Simulation summary

AsAl3N4 (space group P-43m) by DFT-LDA => density 3.873 g/cm³, mean distance to the nearest neighbour 1.927 Å, lattice constant a 4.495 Å, mean distance from the As site to its 4 nearest neighbours 2.093 Å
CsCl-type HfOs by vdW-DF-cx => density of states within about 0.2 eV of the Fermi level 0.145 states/eV per atom
Mg3Sn (space group Pm-3m) by DFT-LDA => elastic constant C44 27.98 GPa, Poisson's ratio (Hill average) 0.262, longitudinal speed of sound in a polycrystal 4.968 km/s, transverse speed of sound in a polycrystal 2.822 km/s, elastic Debye temperature 336.4 K
SiSn (space group I-4m2), at a pressure of 6 GPa by DFT (PBEsol) => change in volume -6.657 %
Hf3ZrO8 (space group P-42m), uniaxial strain ∥ [001]: +0.5% by DFT (PBE) => lattice constant a 5.085 Å, lattice constant c 5.268 Å, density 9.200 g/cm³, mean distance to the nearest neighbour 2.061 Å, shortest distance from O to its first shell of neighbours 2.055 Å, longest distance from O to its first shell of neighbours 2.082 Å
Mo2Re2ZnAl (space group Cm), biaxial ε_∥ = +1.2%, (100) plane by DFT (PBE) => density of states within about 0.2 eV of the Fermi level 0.577 states/eV per atom, energy relative to the unstrained cell 4.167 meV/atom, mean in-plane stress, positive in tension 3.543 GPa
rock-salt ZnTe (space group Fm-3m) by PET-OMat-S (machine-learned potential) => bulk modulus 56 GPa [measured: ZnTe (F-43m): bulk modulus 51 GPa]
In2Ge2O7 (space group Fd-3m), biaxial ε_∥ = -1%, (001) plane by DFT (r2SCAN) => energy relative to the unstrained cell 3.421 meV/atom, mean in-plane stress, positive in tension -4.795 GPa
LaSi2 (space group P4_132) by DFT (PBEsol) => volume 21.5 Å³ per atom
Pb2SnSe3 (space group Pmmm), at a pressure of 4.5 GPa by RPBE => density of states within about 0.4 eV of the Fermi level 0.386 states/eV per atom
Au2S (space group Pn-3m) by hybrid DFT (HSE06) => calculated smallest direct gap 2.933 eV
AlB2N3 (space group Cm), uniaxial strain ∥ [001]: +1% by HSE06@PBE => calculated band gap 4.17 eV
Hf2ZrTiO8 (space group P2/m), uniaxial strain ∥ [001]: +1.5% by DFT (r2SCAN) => hole mass (harmonic mean over directions) 2.050 m_e, energy relative to the unstrained cell 1.172 meV/atom, uniaxial stress, positive in tension 2.200 GPa
half-Heusler ScNiSb by DFT (r2SCAN) => hole mass (harmonic mean over directions) 0.310 m_e, shear modulus (Hill average) 73.23 GPa, Young's modulus (Hill average) 180.7 GPa, elastic constant C11 217.0 GPa, elastic constant C12 61.38 GPa
Ba3B2Mn3O12 (space group P-62m) by DFT (r2SCAN) => largest spin moment on one atom 2.930 μB
ZrPtS4 (space group P2/m), biaxial ε_∥ = -1.5%, (100) plane by PBE+D3(BJ) => longest distance from Pt to its first shell of neighbours 2.446 Å, strain normal to the (100) plane 1.224 %
TiTaNb4N6 (space group P3m1), [0001]–[1-100] shear strain: +2.25% by DFT (PBE) => mean distance to the nearest neighbour 2.195 Å, shortest distance from N to its first shell of neighbours 2.147 Å, longest distance from N to its first shell of neighbours 2.260 Å
PdAu4 (space group C2/m), +3% equibiaxial strain in (010), other strain components zero by DFT (PBEsol) (remark: doubtful) => energy relative to the unstrained cell 32.01 meV/atom
delta′-LiAl3 (space group Pm-3m) by DFT (PBEsol) => lowest optical phonon at the zone centre (negative if imaginary) 214.1 cm⁻¹
Ta3NbN4O4 (space group Cm), +1% biaxial strain in the (001) plane by HSE06@PBE => calculated smallest direct gap 3.563 eV
Au5Ag2 (space group R-3m), biaxial ε_∥ = -1.5%, (0001) plane by DFT (PBE) => calculated band gap 0.00 eV
Li2Ge2O5 (space group Ccc2) by DFT (PBEsol) (remark: doubtful) => hole mass (harmonic mean over directions) 3.140 m_e
PbCdS2 (space group Cm), at a pressure of 0.5 GPa by B3PW91 => calculated band gap 0.71 eV
Sc2Bi2Se3 (space group R-3m) by rev-vdW-DF2 => calculated band gap 0.00 eV